DFT results

According to DFT-r2SCAN, La$_{2}$PdCuGe$_{2}$ [P-6m2, No. 187] has a V/N of 22.7 Å^3/atom.

At the DFT-r2SCAN level, MgLa2HfO6 [R-3] shows a V/N of 13.1 Å^3/atom.

According to PET-OMat-S (machine-learned potential), Mo$_{2}$BSn [P6$_{3}$/mmc, No. 194] has a V/N of 15.2 Å^3/atom.

At the DFT-r2SCAN level, ordered Ba$_{0.5}$Sr$_{0.5}$Te [P4/mmm, No. 123] (pressurized to 1 GPa) shows a V/N of 39.9 Å^3/atom.

According to HISS, Cd$_{4}$Zn$_{3}$S$_{5}$Te$_{2}$ [R3m, No. 160] (+1% isotropic strain within the (0001) plane) has a V/N of 25.4 Å^3/atom.

According to DFT-r2SCAN, MgY$_{3}$O [Pm-3m, No. 221] has a V/N of 22.6 Å^3/atom.

According to DFT-PBEsol, AuInO$_{2}$ [R-3m, No. 166] has a V/N of 14.6 Å^3/atom.

According to AM05, Ag4InBi3Sb4 [Pm] has a V/N of 24.1 Å^3/atom.

According to DFT-PBEsol, GaAl4P2N3 [C2] has a V/N of 13.8 Å^3/atom.

At the DFT-PBEsol level, Sr2NiAgSi6 [Amm2] shows a V/N of 18.0 Å^3/atom.

When CoSi2 (Fm-3m) at ambient pressure is measured, the volume is 12.87 Å³/atom (diffraction). At the DFT-PBEsol level, cobalt disilicide [I4/mcm, No. 140] (pressurized to 3 GPa) shows a V/N of 11.6 Å^3/atom.

At the DFT-r2SCAN level, La$_{3}$ZnIn$_{2}$ [P4/mmm, No. 123] (+1.5% isotropic strain within the (001) plane) shows a V/N of 29.8 Å^3/atom.

At the PET-OMat-S (machine-learned potential) level, Pb$_{3}$Ge$_{3}$Si$_{2}$ [Pmm2, No. 25] shows a V/N of 29.6 Å^3/atom.

According to SevenNet-0 (machine-learned potential), HfPt$_{5}$ [Cmmm, No. 65] has a V/N of 16.3 Å^3/atom.

According to DFT-r2SCAN, Sr$_{2}$LaCu [P4mm, No. 99] has a V/N of 37.5 Å^3/atom.

In experiments on HgS (F-43m), the volume is 25.05 Å³/atom (diffraction). According to rVV10, HgS [C2] has a V/N of 25.1 Å^3/atom.

Experimentally, SiS2 (Ibam) has a volume of 24.65 Å³/atom (diffraction). According to DFT (LDA), orthorhombic SiS2 [Ibam] (remark: doubtful: it relaxed to a cell whose proportions differ from the given one's by over 8%) has a V/N of 22.3 Å^3/atom.

According to MACE-MPA-0 (machine-learned potential), La3P2S [Immm] has a V/N of 27.0 Å^3/atom.

At the DFT-PBEsol level, In$_{2}$BP$_{3}$ [I-4m2, No. 119] shows a V/N of 20.0 Å^3/atom.

At the HSEsol level, Na₃MnH₆ [R-3, rhombohedral] (-1.2% (11-20) biaxial strain) shows a V/N of 10.3 Å^3/atom.

At the DFT-r2SCAN level, VWIrPt [Pmmm] shows a V/N of 14.4 Å^3/atom.

When NiSi (Pnma) is measured, the volume is 12.10 Å³/atom (diffraction). According to SevenNet-l3i5 (machine-learned potential), nickel monosilicide [P4/nmm, No. 129] has a V/N of 11.7 Å^3/atom.

At the r²SCAN+D3(BJ)-ATM+SOC level, Hf3ZrCN3 [P4/mmm] shows a V/N of 11.9 Å^3/atom.

At the DFT-PBEsol level, SrPtTeO$_{6}$ [P312, No. 149] (-3% isotropic strain within the (0001) plane) shows a V/N of 13.8 Å^3/atom.